DFT results

compound; space group; system; theory; result; observed
orthorhombic ZnSiN2; Pna2_1, no. 33; -; vdW-DF2; "unit-cell parameter a 5.353 angstrom; lattice constant b 6.409 angstrom; unit-cell parameter c 5.147 angstrom"; a = 5.246, b = 6.28, c = 5.022 Å (powder XRD, on the paper's own axes)
SbSBr; Pnma; on the r2SCAN+rVV10 structure; PBE0; theoretical VBM–CBM gap 3.04 eV; optical gap = 2.2 eV (approximate, light absorption)
cubic RbBi2; Fd-3m, no. 227; -; MS2; formation energy per atom -0.36 eV per atom; -
orthorhombic TlPbI3; Cmcm, no. 63; using the r2SCAN-rVV10 relaxed structure; DD-r2SCANH with spin-orbit coupling; theoretical VBM–CBM gap 2.41 eV; band gap = 2.3 eV